Calculated properties

Compound & Space group & System & Theory & Remark & Bulk modulus [GPa] & experiment \\
\hline
RuCo$_6$Ni & P4/mmm & - & SevenNet-0 (machine-learned potential) & - & 193 & - \\
AgSc$_2$AsSe$_2$ & I-4m2 & - & r²SCAN & - & 54 & - \\
CdSbSe2Cl & C2/m & on the lattice of CdSbS2Cl & r²SCAN & - & 53 & - \\
fluorite-type NiSi$_2$ & - & - & GGA-PBEsol & - & 158 & - \\
CoAl6 & R-3m & - & PET-OMat-S (machine-learned potential) & - & 91 & - \\
ordered ZnS$_{0.2}$Te$_{0.8}$ & I-4 & - & SevenNet-0 (machine-learned potential) & - & 46 & - \\
Y3FeAl5 & P-62m & - & SevenNet-l3i5 (machine-learned potential) & not the ground state & 70 & - \\
HfZr$_2$Pd$_4$Ge$_2$Si$_2$ & Immm & - & PET-OMat-S (machine-learned potential) & - & 155 & - \\
HgInGa4Se8 & P-42m & - & GGA-PBEsol & - & 31 & - \\
Ba$_5$Bi$_2$OSe & P4/mmm & - & r²SCAN & - & 35 & - \\
MgNi$_2$ & Fd-3m & - & DFT-LDA & - & 150 & - \\
SrAgO$_2$ & P4/mmm & - & SevenNet-l3i5 (machine-learned potential) & - & 84 & - \\
ZrNiAuSi2 & I-4m2 & - & GGA-PBEsol & - & 172 & - \\
Cu2HgSiSTe3 & Cm & - & r²SCAN & - & 54 & - \\
C$_{20}$H$_{12}$F$_2$N$_4$O$_4$ & Cc & - & SevenNet-l3i5+D3(BJ) (machine-learned potential) & - & 13 & - \\
Fe$_4$Ni & I4/m & - & EAM (force field) & - & 162 & Fe0.8Ni0.2 (alloy, ε (hcp), P63/mmc): bulk modulus = 171.8 GPa (high-pressure phase, extrapolated to zero pressure, diamond-anvil XRD) \\
Ti$_5$CoZn$_4$ & P4/mmm & - & PET-OMat-S (machine-learned potential) & - & 118 & - \\
Co2PtAl3 & Cmmm & - & MACE-MPA-0 (machine-learned potential) & doubtful: it relaxed to a cell whose proportions differ from the given one's by over 8% & 193 & - \\
Zn$_5$In$_2$Se$_8$ & I-4m2 & - & SevenNet-0 (machine-learned potential) & - & 40 & - \\
V$_2$Rh$_3$ & Immm & - & PET-MAD-S 1.6 (machine-learned potential) & - & 210 & - \\
CuAl$_2$ & I4/mmm & - & HSE & - & 100 & CuAl2 (I4/mcm): bulk modulus = 117 GPa (powder, equation of state fit) \\
Cu & Fm-3m & - & SevenNet-l3i5 (machine-learned potential) & - & 155 & bulk modulus = 140 GPa (293 K, soft) \\
Mn$_2$SnSe$_4$ & I-42m & lattice parameters set to Mn$_2$GeSe$_4$ values & r²SCAN & doubtful: it relaxed to a cell whose proportions differ from the given one's by over 8% & 34 & - \\
Hf$_2$SnO & Cc & - & MACE-MPA-0 (machine-learned potential) & - & 115 & - \\
Ni$_7$Pd$_2$ & P-31m & - & EAM (force field) & - & 159 & - \\
ZrIrCo & Imma & - & PET-OMat-S (machine-learned potential) & - & 205 & - \\
Bi$_2$Ge$_2$S$_7$ & C2/m & - & MACE-MPA-0 (machine-learned potential) & - & 28 & - \\
Hf$_4$Fe$_3$Rh & P4/mmm & - & MACE-MPA-0 (machine-learned potential) & - & 146 & - \\
Ni$_4$N$_3$ & I4/mmm & - & SevenNet-l3i5 (machine-learned potential) & - & 218 & - \\
MnFe$_2$Sn & P4/mmm & - & SevenNet-0 (machine-learned potential) & doubtful: it relaxed to a cell whose proportions differ from the given one's by over 8% & 121 & - \\
CaRuCoO$_6$ & P-31m & - & PET-OMat-S (machine-learned potential) & - & 86 & - \\
MgHgPb$_2$As$_4$ & I-4 & lattice parameters set to MgHgSn$_2$As$_4$ values & GAM & - & 45 & - \\